LDA run on Ge3Si5Sn4 [Cm], (010)-plane biaxial strain: +2% finished: longest Si bond length in the first coordination shell = 2.658 angstrom, lattice strain perpendicular to the (010) planes = -1.059 %
HSE06@PBE run on cubic double perovskite Ba2NbO6Y finished: calculated smallest direct gap = 4.825 eV [measured: band gap = 3.8 eV (powder, diffuse reflectance)]
optB86b-vdW run on AgCo [P-6m2] finished: V/N = 14.1 Å³/atom
PBE+U run on MnO2 [P4_2nm], +1% [110] uniaxial strain (remark: doubtful) finished: electron band mass = 0.61 mₑ
HSE06@PBE run on CsBr [Fm-3m], on the lattice of CsI finished: calculated VBM–CBM gap = 5.14 eV [measured: unstrained CsBr (Pm-3m): band gap = 7.3 eV]
PBE0@PBE run on HgPbS2 [R3m] finished: calculated smallest direct gap = 2.407 eV
PET-OMat-S (machine-learned potential) run on pyrite-type PdSe2 finished: ΔHf = -0.27 eV per atom
LDA run on NbO8Ti2V [Pmmm] finished: ΔHf = -3.20 eV per atom
SevenNet-l3i5+D3(BJ) (machine-learned potential) run on Sb2Te3 [R-3m] finished: Hill shear modulus = 16.89 GPa, Hill-averaged Young's modulus = 44.36 GPa, second-order elastic constant C11 = 64.68 GPa, second-order elastic constant C12 = 25.58 GPa, second-order elastic constant C13 = 31.88 GPa, second-order elastic constant C33 = 49.77 GPa [measured: shear modulus = 18 GPa (polycrystal, 300 K, resonant ultrasound), Young's modulus = 45 GPa (polycrystal, 300 K, resonant ultrasound)]
PBE run on MoNa2O4 [Fd-3m], (111)-plane biaxial strain: +1.5% finished: V/N = 14.2 Å³/atom [measured: unstrained MoNa2O4 (Fd-3m): volume = 13.50 Å³/atom (298 K, diffraction)]
r2SCAN+rVV10 run on CdO3PbZn [P4mm], under 3 GPa finished: electronic density of states near the Fermi level (within about 0.4 eV) = 0.042 states/eV per atom
rev-vdW-DF2 run on FGe2N [Aem2] finished: V/N = 14.8 Å³/atom